Simulation summary

Within r2SCAN, YFe2BSi (I4mm) is found to have a unit-cell parameter a of 3.665 Å, a c-axis length of 9.957 Å, a density of 5.947 g/cm^3, a ⟨dNN⟩ of 2.338 Å and a shortest interatomic contact of 2.210 Å.
Within HSE06, the Cu8Fe(001) surface (I4/mmm) (3.5 Å film) (remark: not the ground state) is found to have a vacuum work function of 4.36 eV.
Within r2SCAN, a thin film exposing the (10-10) face of Cd2Sm (about 9 Å thick, with In for the outermost Cd) is found to have a net magnetization of 2.16 μB per atom.
In experiments on GeSe (Pnma), the volume is 22.91 Å³/atom (diffraction). GeSe (germanium(II) selenide) (P6_3/mmc) was studied in r2SCAN+rVV10, where its cell volume per atom equals 22.1 Å^3/atom.
the Ge5Si3C2(010) surface (Imm2) (3.6 Å film) was studied in r2SCAN+SOC, where its vacuum work function equals 4.42 eV.
In experiments on undoped CuCNS (P63mc), the band gap is 3.6 eV. Germanium at the nitrogen position in CuCNS (P6_3mc) (1 in 8) was studied in HSE06, where its calculated maximum gap around the Fermi energy equals 2.208 eV and its calculated energy gap between occupied and unoccupied states equals 0.000 eV.
Within HISS, a neutral platinum-site vacancy in NiPtFe2 (I4/mmm) (32-atom cell) (remark: doubtful) is found to have a total spin moment per cell of 59.48 μ_B.
the L10 CdPd(110) surface (4.2 Å film) was studied in r2SCAN, where its surface energy σ equals 1.12 J m-2.
the PtTa5(100) surface (C2/m) (19.3 Å film) was studied in MACE-MPA-0 (machine-learned potential), where its surface energy σ equals 2.83 J m-2.
A two-dimensional crystal of TaHf2Se4Te2 (C2/m) (2 layers) was studied in LDA, where its calculated band gap equals 0.00 eV.
Within SevenNet-0 (machine-learned potential), Bi2Ag3CuO6 (Pc) is found to have a highest Γ-point phonon frequency of the simulation cell of 543.5 cm⁻¹.
the AgKC2(110) surface (P4/mmm) (6.0 Å film) was studied in HSE06, where its surface energy σ equals 0.14 J m-2.
the Sc2YN3(100) surface (P4/nmm) (6.5 Å film) was studied in MS-PBEl, where its electron affinity equals 1.80 eV.
Within LDA, Cu2HgGeS2Se2 (C2) is found to have a calculated energy gap between occupied and unoccupied states of 0.049 eV.
Within HSE06, the (110) surface of Ga3PAs2 (C2221) (15.9 Å film) is found to have a ⟨dNN⟩ of 2.423 Å, a film thickness t from the outermost nuclear positions of 14.93 Å and a shortest interatomic contact of 2.344 Å.
Within PBEsol, the PtRb2H6(110) surface (Fm-3m) (8.9 Å film) is found to have a calculated band gap of 3.91 eV.